Simulation summary

crystal  symmetry  case  experiment  method  remark  result
molybdenum(IV) selenide  -  2D slab, strained -3% along both in-plane axes  -  PET-OMAD-S (machine-learned potential)  -  energy relative to the unstrained cell 26.59 meV/atom; mean in-plane stress, positive in tension -4.850 N/m
CdB2I8  P-3m1  -  -  LDA  doubtful: it includes the strain energy of another functional's geometry  energy of formation -0.32 eV/atom
tetragonal CGSe  P4/mmm  -  -  r2SCAN  -  density of states within about 0.2 eV of the Fermi level 0.384 states/eV per atom; mean Fermi velocity 7.556 10⁵ m/s
tetragonal HfSnPb<sub>2</sub>O<sub>6</sub>  P4/mmm  -  -  MACE-MPA-0 (machine-learned potential)  -  volume 14.1 Å³/atom
monoclinic MnSbSe<sub>2</sub>I  C2/m  (001)-layered antiferromagnetic order  -  HSE06  -  calculated band gap 1.60 eV
α-MgH2  P42/mnm  -  -  GW (G0W0@PBE)  -  calculated band gap 5.79 eV
defect pyrochlore W<sub>2</sub>CsO<sub>6</sub>  -  -4.5% (001) biaxial strain, out-of-plane dimension fixed  -  PET-MAD-S 1.6 (machine-learned potential)  -  energy relative to the unstrained cell 61.94 meV/atom; mean in-plane stress, positive in tension -16.53 GPa
Pt3NiSi4  Cmc21  -  -  LDA  doubtful: it includes the strain energy of another functional's geometry  energy of formation -0.68 eV/atom
hexagonal Pt<sub>2</sub>Mn<sub>3</sub>W<sub>3</sub>  P-6m2  -  -  PBE  doubtful: it includes the strain energy of another functional's geometry  energy of formation 0.00 eV/atom
D022-Ga<sub>3</sub>Ti  I4/mmm  (100)-plane biaxial strain: +0.8%  -  PBEsol  doubtful  strain normal to the (100) plane -0.544 %
monoclinic Ti<sub>2</sub>NiS<sub>2</sub>Se<sub>2</sub>  C2/m  -  -  SevenNet-0 (machine-learned potential)  -  lowest optical phonon at the zone centre (negative if imaginary) 82.54 cm⁻¹
trigonal Hf<sub>2</sub>ZrC<sub>3</sub>  P-3m1  -  -  PBEsol  -  resistivity times mean free path, ρλ (along c) 28.42 10⁻¹⁶ Ω m²
hexagonal CoSb<sub>6</sub>Te<sub>2</sub>  P-62m  under 3 GPa pressure  -  LDA  -  change in volume -4.748 %
rhombohedral AuMg<sub>5</sub>  R32  -  -  r2SCAN  -  density of states within about 0.2 eV of the Fermi level 0.270 states/eV per atom
trigonal tellurium  P3<sub>2</sub>21  uniaxial strain ε = -4.5% along [1-100]  unstrained Te (P3121): volume = 33.94 Å³/atom (diffraction)  PET-OMat-S+D3(BJ) (machine-learned potential)  -  volume 32.5 Å³/atom
rhombohedral Sn<sub>2</sub>ZnMgO<sub>6</sub>  R3  (0001)-plane biaxial strain: +1.2%  -  SevenNet-0 (machine-learned potential)  -  energy relative to the unstrained cell 3.128 meV/atom; mean in-plane stress, positive in tension 3.504 GPa
orthorhombic HfTi<sub>2</sub>CN<sub>2</sub>  Imm2  -  -  PET-MAD-S 1.6 (machine-learned potential)  -  volume 10.6 Å³/atom
tetragonal Sn<sub>2</sub>ZrHfO<sub>8</sub>  P422  -  -  PET-OMat-S (machine-learned potential)  -  volume 11.5 Å³/atom
Hg2PI  P3m1  -  -  PBEsol+D3(BJ)  -  energy of formation -0.12 eV/atom
rhombohedral GaIn<sub>3</sub>S<sub>6</sub>  R3  (0001)-plane biaxial strain: +1.5%  -  MACE-MPA-0 (machine-learned potential)  -  volume 22.0 Å³/atom
tetragonal Cu<sub>3</sub>Co<sub>3</sub>Fe<sub>2</sub>  P4mm  -  -  PBEsol  -  net moment 1.22 μB/atom
cubic WLaSrTlO<sub>6</sub>  F-43m  same cell size and shape as KSrLaWO<sub>6</sub>  -  HSE06@PBE  -  calculated smallest direct gap 4.156 eV
cubic lead(II) titanate  -  -  -  PBE+U  doubtful  mean electron mass 0.74 m_e
hexagonal PbAuNd  P6<sub>3</sub>mc  -  -  PBE  -  net moment 1.17 μB/atom
Ni3Pd3Sn2  Pmm2  -  -  PET-OMat-S (machine-learned potential)  -  volume 14.8 Å³/atom
monoclinic HfNbO4  #7  -  -  SevenNet-l3i5 (machine-learned potential)  -  lowest optical phonon at the zone centre (negative if imaginary) 82.44 cm⁻¹
monoclinic MgNaHI<sub>2</sub>  P2/m  -  -  PBEsol  -  density 3.918 g/cm³; mean distance to the nearest neighbour 2.635 Å; lattice constant a 3.866 Å; lattice constant b 4.077 Å; lattice constant c 8.125 Å; β of the conventional cell 90.39 °
trigonal Al<sub>2</sub>LaYO<sub>6</sub>  P-3m1  -  -  LDA  -  calculated band gap 3.45 eV
rhombohedral Ag<sub>2</sub>SeP  R-3m  under 7.5 GPa pressure  -  PBEsol  -  volume 17.2 Å³/atom
tetragonal Ga<sub>3</sub>Sb<sub>2</sub>As  I-4m2  -  -  LDA  -  volume 25.9 Å³/atom
LiCdSn  P63/mmc  -  -  PET-OMAD-S (machine-learned potential)  -  elastic constant C44 9.46 GPa; Poisson's ratio (Hill average) 0.374; longitudinal speed of sound in a polycrystal 3.425 km/s; transverse speed of sound in a polycrystal 1.535 km/s; elastic Debye temperature 184.7 K
rhombohedral CoFeSi<sub>4</sub>  R-3m  -  -  PET-OMat-S (machine-learned potential)  -  volume 13.0 Å³/atom